{"formula": "lithium nitride hydride", "case": "slab cut parallel to the (001) plane, about 10 Å thick, with Ag for the outermost Li", "xc": "GGA-PBEsol", "electron affinity (EA) [eV]": 3.7}
{"formula": "silicon(IV) sulfide", "sg": "#205", "xc": "HSE06", "remark": "doubtful: the cells may differ in a second way, such as a distortion that only some of them made, so their differences needn't come from the stated change", "theoretical band gap [eV]": 0.2}
{"formula": "RuIr(0001) surface", "sg": "#164", "case": "8.6 Å film", "xc": "GGA-PBEsol", "mean NN distance [angstrom]": 2.615, "film thickness measured between the outermost atomic centers [angstrom]": 6.312, "shortest nearest-neighbor distance [angstrom]": 2.594}
{"formula": "hexaindium heptasulfide", "sg": "#11", "xc": "GGA-PBEsol", "enthalpy of formation [eV atom⁻¹]": -0.6}
{"formula": "zinc-blende aluminium arsenide", "sg": "#216", "xc": "PET-MAD-S 1.6+D3(BJ) (machine-learned potential)", "bulk modulus [GPa]": 70, "observed": "bulk modulus = 75.3 GPa"}
{"formula": "Fe2PtNi", "sg": "Pmmm", "case": "(110) surface, 6.3 Å film", "xc": "EAM (force field)", "E_surf [J m-2]": 2.1}
{"formula": "beryllium selenide", "sg": "#186", "case": "As substituting for Se, under -3% of biaxial strain in the (0001) plane, 1 in 18", "xc": "SevenNet-l3i5 (machine-learned potential)", "substitutional energy [eV]": 1.6}
{"formula": "TaNbO5(010) surface", "sg": "#11", "case": "7.7 Å film", "xc": "GGA-PBE", "theoretical band gap [eV]": 2.5}
{"formula": "ZrPt2Se3Te3", "sg": "#8", "case": "two-dimensional crystal, 1 layer", "xc": "r²SCAN+D3(BJ)", "cleavage energy [J m-2]": 0.4}
{"formula": "CoNiSi4", "sg": "#166", "case": "Ge substituting for Si (4-fold site), 6.25% Ge", "xc": "LDA", "N(E) within ~0.4 eV of EF [states/eV per atom]": 0.198}
{"formula": "Sc3Al2N5", "sg": "#71", "xc": "MACE-MPA-0 (machine-learned potential)", "modulus of rigidity (Hill average) [GPa]": 143.3, "Young's modulus (Voigt–Reuss–Hill average) [GPa]": 352.8, "Γ-point frequency of the computational cell's topmost phonon branch [cm⁻¹]": 689.1}
{"formula": "1T-stannic selenide", "sg": "#164", "case": "two-dimensional crystal, 5 layers", "xc": "HSEsol", "theoretical minimum direct band gap [eV]": 1.438, "observed": "bulk SnSe2 (P-3m1): smallest direct gap = 1.62 eV (optical measurement)"}
{"formula": "HfZr3N4", "sg": "#47", "case": "Bi substituting for Zr (site 1 of 2), 16.7% Bi", "xc": "SCAN", "N(E) within ~0.4 eV of EF [states/eV per atom]": 0.298}
{"formula": "wurtzite zinc monoselenide", "case": "As substituting for Se, under +2% of biaxial strain in the (0001) plane, 1 in 18", "xc": "GGA-PBE", "lattice parameter a [angstrom]": 4.131, "unit-cell parameter c [angstrom]": 6.569, "mean dopant–neighbour distance over the 4 closest atoms [angstrom]": 2.441, "change in average atomic volume [%]": 0.051}
{"formula": "KSbO3", "sg": "R-3", "case": "Sn substituting for Sb, 1 in 8", "xc": "RPBE", "theoretical largest energy gap near the Fermi level [eV]": 2.573, "theoretical HOMO-LUMO energy gap ΔEHL [eV]": 0.000}
{"formula": "In2PSb(11-20) surface", "sg": "#160", "case": "8.8 Å film", "xc": "GGA-PBEsol", "theoretical minimum direct band gap [eV]": 0.912}
{"formula": "MoVTe4", "sg": "Pmma", "case": "sheet, 1 layer", "xc": "rev-vdW-DF2", "vacuum work function [eV]": 5.1}
{"formula": "Bi3SbTe6", "sg": "#8", "case": "Pb substituting for Bi (site 1 of 3), 1 in 9", "xc": "PBE+D3(BJ)", "lattice parameter a [angstrom]": 7.466, "b-axis lattice constant [angstrom]": 4.371, "unit-cell parameter c [angstrom]": 20.36, "mean dopant–neighbour distance over the 6 closest atoms [angstrom]": 3.198, "change in average atomic volume [%]": -0.353}
{"formula": "LaPt5", "sg": "#191", "xc": "SevenNet-l3i5 (machine-learned potential)", "V/N [Å^3/atom]": 19, "observed": "volume = 18.42 Å³/atom (diffraction)"}
{"formula": "gamma-indium(II) selenide", "case": "two-dimensional crystal, 1 layer", "xc": "LDA", "electron affinity (EA) [eV]": 4.5, "observed": "InSe (layered, R3m): electron affinity = 4.45 eV (few layers)"}
{"formula": "SnCa3Hf4O12", "sg": "#204", "xc": "SevenNet-l3i5 (machine-learned potential)", "VRH Poisson's ratio": 0.286, "longitudinal wave velocity of the polycrystalline aggregate [km s⁻¹]": 6.242, "aggregate shear-wave velocity VS [km s⁻¹]": 3.416, "Debye temperature (elastic) [K]": 478.4}
{"formula": "orthorhombic calcium dihydride", "case": "Bi substituting for Ca, 1 in 8", "xc": "GGA-PBEsol", "substitutional energy [eV]": 4.3}
{"formula": "Ta2NbN3(10-10) surface", "sg": "#190", "case": "4.5 Å film", "xc": "GGA-PBEsol", "mean NN distance [angstrom]": 2.002, "film thickness measured between the outermost atomic centers [angstrom]": 3.385, "shortest nearest-neighbor distance [angstrom]": 1.984}
{"formula": "SrAlGe", "sg": "P-6m2", "case": "neutral Sr vacancy, 24-atom cell, from the pure elements", "xc": "PET-OMat-S (machine-learned potential)", "formation enthalpy [eV]": 2.2}